Calculated properties

| Formula | Symmetry | Case | Theory | Remark | Result | observed |
|---|---|---|---|---|---|---|
| W5Ge3 | P63/mcm | (10-10)-plane biaxial strain: -1% | PBEsol | - | c-axis length 5.092 Å; density ρ 15.79 g/cm^3; average nearest-neighbor distance 2.538 Å; shortest W–neighbor distance in the first coordination shell 2.530 Å; largest W–ligand distance in the first coordination shell 3.232 Å; (10-10) out-of-plane strain 0.991 % | - |
| NaAu5 | P6/mmm | - | PBEsol | doubtful | c-axis length 4.518 Å | - |
| TiNb3C2N2 | R3m | [11-20] axis strained uniaxially by +1.5% | PBEsol | - | c-axis length 30.26 Å; density ρ 7.415 g/cm^3; average nearest-neighbor distance 2.165 Å; shortest N–neighbor distance in the first coordination shell 2.186 Å; largest N–ligand distance in the first coordination shell 2.255 Å; average transverse strain -0.369 % | - |
| SmLaSb2Te2 | P4mm | (100)-plane biaxial strain: -1.5% | PBEsol | - | c-axis length 9.161 Å; density ρ 7.597 g/cm^3; average nearest-neighbor distance 3.132 Å; shortest La–neighbor distance in the first coordination shell 3.177 Å; largest La–ligand distance in the first coordination shell 3.393 Å; (100) out-of-plane strain 1.299 % | - |
| PtCuOSe | R3m | -0.5% biaxial strain in the (10-10) plane | PBEsol | - | c-axis length 20.82 Å; density ρ 10.50 g/cm^3; average nearest-neighbor distance 2.070 Å; shortest Cu–neighbor distance in the first coordination shell 1.985 Å; largest Cu–ligand distance in the first coordination shell 1.986 Å; (10-10) out-of-plane strain 0.972 % | - |
| LuAlO3 | P63/mmc | (10-10)-plane biaxial strain: -0.5% | r²SCAN | - | c-axis length 11.43 Å; density ρ 7.356 g/cm^3; average nearest-neighbor distance 1.919 Å; shortest Al–neighbor distance in the first coordination shell 1.813 Å; largest Al–ligand distance in the first coordination shell 1.956 Å; (10-10) out-of-plane strain 0.505 % | unstrained LuAlO3 (P63/mmc): a = 3.614, c = 10.5 Å; unstrained LuAlO3 (Pnma): density = 8.4 g/cm³ (298 K, Ce-activated) |
| 14H-SiC | - | (10-10)-plane biaxial strain: +0.75% | PBE | - | c-axis length 35.69 Å; density ρ 3.132 g/cm^3; average nearest-neighbor distance 1.898 Å; shortest C–neighbor distance in the first coordination shell 1.897 Å; largest C–ligand distance in the first coordination shell 1.916 Å; (10-10) out-of-plane strain -0.235 % | unstrained SiC (P3m1): a = 3.08, c = 35.277 Å (diffraction); unstrained SiC (α, P63mc): density = 3190 kg/m³ (ceramic) |
| Al2YSc3O9 | P3m1 | - | r²SCAN | doubtful: two programs disagree under PBEsol | c-axis length 17.08 Å | - |
| Mo3InSe3 | P63/m | [11-20] axis strained uniaxially by -3% | PBE | - | c-axis length 4.521 Å; density ρ 6.673 g/cm^3; average nearest-neighbor distance 2.725 Å; shortest Se–neighbor distance in the first coordination shell 2.614 Å; largest Se–ligand distance in the first coordination shell 2.713 Å; average transverse strain 0.899 % | unstrained Mo3InSe3 (P63/m): c = 4.497 Å |
| GdCuSb2 | P4/nmm | (100)-plane biaxial strain: -1.5% | PBE | - | c-axis length 9.799 Å; density ρ 8.395 g/cm^3; average nearest-neighbor distance 2.889 Å; shortest Gd–neighbor distance in the first coordination shell 3.182 Å; largest Gd–ligand distance in the first coordination shell 3.296 Å; (100) out-of-plane strain 1.335 % | - |
| CoZn | P-6m2 | (0001)-plane biaxial strain: +2.25% | PBEsol | doubtful | c-axis length 4.042 Å; shortest Co–neighbor distance in the first coordination shell 2.523 Å; (0001) out-of-plane strain -1.430 % | - |
| tetragonal scheelite BiVO4 | - | [110] axis strained uniaxially by -0.75% | PBEsol | - | c-axis length 11.60 Å; density ρ 7.134 g/cm^3; average nearest-neighbor distance 1.840 Å; shortest Bi–neighbor distance in the first coordination shell 2.408 Å; largest Bi–ligand distance in the first coordination shell 2.462 Å; average transverse strain 0.261 % | unstrained BiVO4 (pucherite, Pbcn): density = 6.63 g/cm³ (calculated from unit cell, X-ray); unstrained BiVO4 (tetragonal scheelite type, I41/a): a = 5.147, c = 11.722 Å |
| Fe2PtNi9 | P4/mmm | +2% uniaxial strain along [100] | PBE | - | c-axis length 10.64 Å; density ρ 10.01 g/cm^3; average nearest-neighbor distance 2.485 Å; shortest Pt–neighbor distance in the first coordination shell 2.552 Å; largest Pt–ligand distance in the first coordination shell 2.612 Å; average transverse strain -0.698 % | - |
| K2HgAs | P63/mmc | (10-10)-plane biaxial strain: +1% | PBEsol | - | c-axis length 10.62 Å; density ρ 4.761 g/cm^3; average nearest-neighbor distance 3.194 Å; shortest K–neighbor distance in the first coordination shell 3.436 Å; largest K–ligand distance in the first coordination shell 3.565 Å; (10-10) out-of-plane strain -0.956 % | - |
| SiSbAsO7 | P63 | at a pressure of 20 GPa | PBE | doubtful | c-axis length 11.96 Å | - |
| CaCdZn10 | P6/mmm | [11-20] axis strained uniaxially by +3.6% | r²SCAN | - | c-axis length 8.405 Å; density ρ 6.627 g/cm^3; average nearest-neighbor distance 2.639 Å; shortest Ca–neighbor distance in the first coordination shell 3.008 Å; largest Ca–ligand distance in the first coordination shell 3.467 Å; average transverse strain -1.528 % | - |
| CdZnSn2O6 | R3 | -1% uniaxial strain along [11-20] | r²SCAN | - | c-axis length 14.51 Å; density ρ 6.958 g/cm^3; average nearest-neighbor distance 2.060 Å; shortest Sn–neighbor distance in the first coordination shell 2.031 Å; largest Sn–ligand distance in the first coordination shell 2.139 Å; average transverse strain 0.380 % | - |
| wurtzite GaAs | P63mc | +1% biaxial strain in the (10-10) plane | PBEsol | - | c-axis length 6.640 Å; density ρ 5.229 g/cm^3; average nearest-neighbor distance 2.451 Å; shortest Ga–neighbor distance in the first coordination shell 2.451 Å; largest Ga–ligand distance in the first coordination shell 2.477 Å; (10-10) out-of-plane strain -0.544 % | unstrained GaAs (P63mc): a = 3.989, c = 6.564 Å (powder); unstrained GaAs (cubic, F-43m): density = 5307 kg/m³ (single crystal) |
| BAs | P63/mmc | +4.5% uniaxial strain along [11-20] | rev-vdW-DF2 | doubtful | c-axis length 7.411 Å | - |
| Ba2AlTaO6 | P4/mmm | (100)-plane biaxial strain: -1% | PBEsol | - | c-axis length 7.917 Å; density ρ 7.623 g/cm^3; average nearest-neighbor distance 2.119 Å; shortest Ta–neighbor distance in the first coordination shell 1.964 Å; largest Ta–ligand distance in the first coordination shell 2.011 Å; (100) out-of-plane strain 0.647 % | - |
| Cd5S4Se | R3m | (10-10)-plane biaxial strain: -1.6% | PBEsol | - | c-axis length 50.18 Å; density ρ 5.090 g/cm^3; average nearest-neighbor distance 2.521 Å; shortest Se–neighbor distance in the first coordination shell 2.590 Å; largest Se–ligand distance in the first coordination shell 2.617 Å; (10-10) out-of-plane strain 1.807 % | - |
| GaAlP2 | P-4m2 | (100)-plane biaxial strain: -2.4% | PBEsol | - | c-axis length 5.319 Å; density ρ 3.354 g/cm^3; average nearest-neighbor distance 2.326 Å; shortest Ga–neighbor distance in the first coordination shell 2.325 Å; largest Ga–ligand distance in the first coordination shell 2.349 Å; (100) out-of-plane strain 1.609 % | - |
| Zn4GeSi3N8 | P-4 | (110)-plane biaxial strain: -0.8% | r²SCAN | - | c-axis length 8.346 Å; density ρ 5.294 g/cm^3; average nearest-neighbor distance 1.820 Å; shortest N–neighbor distance in the first coordination shell 1.740 Å; largest N–ligand distance in the first coordination shell 2.039 Å; (110) out-of-plane strain 0.508 % | - |
| HfWN2 | P-3m1 | -0.5% biaxial strain in the (10-10) plane | PBEsol | - | c-axis length 5.806 Å; density ρ 15.25 g/cm^3; average nearest-neighbor distance 2.202 Å; shortest W–neighbor distance in the first coordination shell 2.186 Å; largest W–ligand distance in the first coordination shell 2.187 Å; (10-10) out-of-plane strain 0.402 % | - |
| AgCoAl2 | R3m | - | PBE | doubtful | c-axis length 25.81 Å | - |
| HfZrSi2O8 | I-4m2 | [100] axis strained uniaxially by +1.2% | PBE | - | c-axis length 5.997 Å; density ρ 5.622 g/cm^3; average nearest-neighbor distance 1.724 Å; shortest O–neighbor distance in the first coordination shell 1.640 Å; largest O–ligand distance in the first coordination shell 1.642 Å; average transverse strain -0.200 % | - |
| Ge2SiN4 | I-42d | [100] axis strained uniaxially by +1.5% | PBE | - | c-axis length 6.626 Å; density ρ 4.945 g/cm^3; average nearest-neighbor distance 1.785 Å; shortest Ge–neighbor distance in the first coordination shell 1.866 Å; largest Ge–ligand distance in the first coordination shell 1.870 Å; average transverse strain -0.525 % | - |
| CdZn4Se5 | I-4m2 | -1% biaxial strain in the (100) plane | PBEsol | - | c-axis length 28.49 Å; density ρ 5.499 g/cm^3; average nearest-neighbor distance 2.452 Å; shortest Se–neighbor distance in the first coordination shell 2.430 Å; largest Se–ligand distance in the first coordination shell 2.605 Å; (100) out-of-plane strain 0.848 % | - |
| Mg2SnSiAs4 | I-4 | -3% biaxial strain in the (110) plane | PBEsol | - | c-axis length 10.96 Å; density ρ 4.176 g/cm^3; average nearest-neighbor distance 2.430 Å; shortest Mg–neighbor distance in the first coordination shell 2.567 Å; largest Mg–ligand distance in the first coordination shell 2.635 Å; (110) out-of-plane strain 2.936 % | - |
| W3ReSe8 | P-6m2 | [11-20] axis strained uniaxially by -1.6% | PBE+D3(BJ) | - | c-axis length 25.59 Å; density ρ 9.723 g/cm^3; average nearest-neighbor distance 2.526 Å; shortest Se–neighbor distance in the first coordination shell 2.526 Å; largest Se–ligand distance in the first coordination shell 2.536 Å; average transverse strain 0.241 % | - |
| Na4Ag4Se2TeS | I4mm | +0.8% uniaxial strain along [100] | LDA | - | c-axis length 14.16 Å; density ρ 5.644 g/cm^3; average nearest-neighbor distance 2.767 Å; shortest Ag–neighbor distance in the first coordination shell 2.647 Å; largest Ag–ligand distance in the first coordination shell 3.272 Å; average transverse strain -0.257 % | - |
| HfZr4N5 | I4/m | +1.2% biaxial strain in the (100) plane | PBE | - | c-axis length 4.641 Å; density ρ 8.317 g/cm^3; average nearest-neighbor distance 2.270 Å; shortest N–neighbor distance in the first coordination shell 2.247 Å; largest N–ligand distance in the first coordination shell 2.343 Å; (100) out-of-plane strain -0.719 % | - |